Simulation summary

Task: estimate the r2SCAN result for the lanthanum silver oxide LaAgO2 in P63/mmc, No. 194.
Answer: electron mass in the lightest direction 0.63 mₑ, electron mass in the heaviest direction 0.99 mₑ, density-of-states mass of the electrons 0.82 mₑ, electrons' distance to the next band at their edge 0.86 eV, electrons' least distance to the next band, among the states near their edge 0.59 eV and distance from the electrons' edge to the other spin's 0.00 eV

Task: estimate the r2SCAN result for MnS (manganese monosulfide) in Pbcm, No. 57.
Answer: volume 23.6 Å³ per atom
In the lab, MnS (F-43m) shows a volume of 21.95 Å³/atom (diffraction).